Computed values

wurtzite cadmium selenide in P6₃mc
functional: HSE06
calculated bandgap energy: 1.64 eV
expt.: band gap 1.7 eV (bulk)

In2SeS in P-6m2
functional: HSE06
calculated direct gap Eg,dir: 1.268 eV

tetragonal ordered ZnS₀.₅Se₀.₅ in P-4m2
functional: vdW-DF2
atomic volume: 23.2 Å³ per atom

wurtzite indium arsenide, +2% uniaxial deformation along [1-100]
functional: PET-OMAD-S (machine-learned potential)
remark: without LO-TO splitting
highest-frequency Γ mode without LO–TO splitting: 206 cm-1
expt.: InAs (P63mc): highest zone-centre phonon 217.2 cm⁻¹ (nanostructure, 78 K, Raman scattering)